Computed values

delta-MoN (P6<sub>3</sub>mc), 10 GPa; DFT-LDA; volume: 9.4 Å³/atom [lab value: MoN (P63mc) at ambient pressure: volume = 10.01 Å³/atom (diffraction)]
ordered Sn<sub>0.125</sub>Si<sub>0.375</sub>Ge<sub>0.5</sub> (Amm2); DFT-LDA; volume: 22.1 Å³/atom
HfZrNbN<sub>3</sub> (P3m1); DFT (PBE); volume: 11.6 Å³/atom
MnFe (P4/mmm), -3% biaxial strain in the (100) plane; DFT (PBE) (remark: doubtful); volume: 10.1 Å³/atom
ordered Mg<sub>0.5</sub>Zn<sub>0.5</sub>O (R3m), ε<sub>biax</sub> = +1.6% in the (0001) plane; rigid-ion Morse (force field); volume: 12.1 Å³/atom
CeAu4Si2 (Cmmm), -1.5% biaxial strain in the (100) plane; SevenNet-l3i5 (machine-learned potential); volume: 18.8 Å³/atom
vacancy-ordered double perovskite K2PtBr6 (Fm-3m), +1.5% biaxial strain in the (001) plane; SevenNet-l3i5 (machine-learned potential); volume: 32.9 Å³/atom [lab value: unstrained K2PtBr6 (Fm-3m): volume = 30.80 Å³/atom (diffraction)]
AlTiBi2O6 (Fm-3m, No. 225); SevenNet-l3i5 (machine-learned potential); volume: 11.6 Å³/atom
Pb<sub>2</sub>Cd<sub>2</sub>SeTe<sub>3</sub> (Pmmm); MACE-MPA-0 (machine-learned potential); volume: 31.0 Å³/atom
In<sub>3</sub>Cu<sub>5</sub>O<sub>4</sub> (Pm), 8 GPa; DFT (PBEsol); volume: 13.3 Å³/atom
Ti<sub>3</sub>NbN<sub>4</sub> (P4/mmm), +2.4% [110] uniaxial strain; r2SCAN meta-GGA; volume: 10.1 Å³/atom
ordered Si<sub>0.5</sub>Ge<sub>0.5</sub> (P6<sub>3</sub>/mmc); SevenNet-l3i5 (machine-learned potential); volume: 18.0 Å³/atom